Formula	Space group	System	Method	Remark	Result	measured
Ta<sub>3</sub>HfC<sub>4</sub>	I4/mmm, No. 139	using the Ta<sub>3</sub>NbC<sub>4</sub> cell parameters	r2SCAN meta-GGA	-	DOS near E<sub>F</sub> (about ±0.2 eV) 0.265 states/eV per atom	-
aluminum nitride	-	(0001) biaxial strain, ε = +1.5%	DFT (PBEsol)	-	unit cell dimension a 3.162 angstrom; lattice parameter c 4.942 angstrom; D<sub>calc</sub> 3.182 g/cm^3; average nearest-neighbor distance 1.909 angstrom; min. Al–1NN distance 1.909 angstrom; longest center-to-vertex distance in the Al coordination polyhedron 1.910 angstrom	unstrained AlN (hexagonal, P63mc): density 3.26 g/cm³ (theoretical); unstrained AlN (wurtzite, P63mc): a = 3.111 Å
marcasite iron ditelluride	-	-	DFT (PBEsol)	without LO-TO splitting	highest Γ-point phonon frequency 278 cm^-1	-
AgAl	R-3m, No. 166	-	r2SCAN+rVV10	-	DOS near E<sub>F</sub> (about ±0.2 eV) 0.252 states/eV per atom	-